* Ti4Fe5Ga (P4/mmm, no. 123), (110) facet, 4.1 Å film: r2SCAN+rVV10 (remark: doubtful) calculated E_gap 0.00 eV
* Hf2Pt2S3Se5 (Cm), sheet, 1 layer: rVV10 calculated E_gap 0.54 eV
* RbNa2Au3Sb2 (R-3m, no. 166): HSE12 calculated E_gap 0.92 eV
* Y4Sb3Bi (I4/mmm, no. 139): r2SCAN meta-GGA calculated E_gap 0.00 eV
* ScAgGa (Immm): HISS calculated E_gap 0.00 eV
* Sc3RuRh2Ga3 (P-62m), (10-10) surface, 18.9 Å film: r2SCAN meta-GGA calculated E_gap 0.00 eV
* Pt2NiCu5 (R3m, no. 160): r2SCAN meta-GGA calculated E_gap 0.00 eV
* V5Ge (Cmmm, no. 65), (100) facet, 8.2 Å film: r2SCAN+D3(BJ)-ATM+SOC calculated E_gap 0.00 eV
* CaGa2SnO6 (R-3): HSE06 hybrid DFT calculated E_gap 4.97 eV
* ZnGa2Po3Te (Cm, no. 8): DFT-LDA calculated E_gap 0.00 eV
* MgIrZn (I4mm, no. 107), (110) facet, 4.4 Å film: HSE06 hybrid DFT calculated E_gap 0.00 eV
* HfPt2, (101) film, about 13 Å thick ({301} on the underlying tetragonal axes), with Pd for the outermost Pt: HSE06 hybrid DFT calculated E_gap 0.00 eV
* ZnTe (P6422): HISS calculated E_gap 1.67 eV; vs experimental value: ZnTe (F-43m): band gap = 2.39 eV (2 K)
* Sc2PdCuAl4 (Amm2, no. 38): OFR2 calculated E_gap 0.00 eV
* Ag8In3 (C2/m, no. 12), (100) facet, 13.5 Å film: DFT (PBEsol) calculated E_gap 0.00 eV
* V3AsN (Cmcm, no. 63), (110) facet, 11.7 Å film: HSEsol calculated E_gap 0.00 eV; vs experimental value: bulk V3AsN (filled Re3B type, Cmcm): band gap = 0 eV (a metal, no gap)
* RhPtPd4, (001) film, about 13 Å thick (on the ordered crystal's own axes), with Cu for the outermost Pd: HSE12s calculated E_gap 0.00 eV
* Mg5Rh6Bi (Cmmm, no. 65), (010) facet, 6.6 Å film: HISS calculated E_gap 0.00 eV
* RbLi2F3 (I4/mmm), (100) surface, 5.8 Å film: WC calculated E_gap 5.64 eV
* La3RhAu (Cmcm): r2SCAN+SOC calculated E_gap 0.00 eV
* Rb2CaZn2Se2S2 (Cm): HSE06 hybrid DFT calculated E_gap 2.92 eV
* TiRh2 (Pnma, no. 62), (010) facet, 8.2 Å film: HSE06 hybrid DFT calculated E_gap 0.00 eV
* ZrSe2 (R-3m, no. 166), sheet, 4 layers: N12-SX calculated E_gap 1.05 eV; vs experimental value: ZrSe2 (P-3m1): band gap = 1.1 eV (film, doped, 1 layer, 300 K, ARPES)
* La2YIn3Te6 (C2/m, no. 12), (010) facet, 13.3 Å film: HSE06 hybrid DFT calculated E_gap 1.01 eV
* HfZrTiPd2Ni2As4 (Pm): HSEsol calculated E_gap 0.00 eV
* ordered Cs0.25Rb0.75GdSe2 (R-3m, no. 166): HISS calculated E_gap 2.82 eV
* YAu (Cmcm), (100) surface, 5.5 Å film: HSE06 hybrid DFT calculated E_gap 0.00 eV
* WB4 (P63/mmc, no. 194), (10-10) facet, 7.6 Å film: r2SCAN+SOC calculated E_gap 0.00 eV
* Y3RuAu2 (P4/mmm, no. 123): vdW-DF2 calculated E_gap 0.00 eV
* ScZn2Ga2 (I4/mmm), (100) surface, 7.8 Å film: HISS calculated E_gap 0.00 eV
* RhCo2 (P4/nmm, no. 129), (001) facet, 10.4 Å film: optPBE-vdW calculated E_gap 0.00 eV
* Ni4Cu5 (I4/mmm, no. 139), (100) facet, 11.2 Å film: r2SCAN+rVV10 calculated E_gap 0.00 eV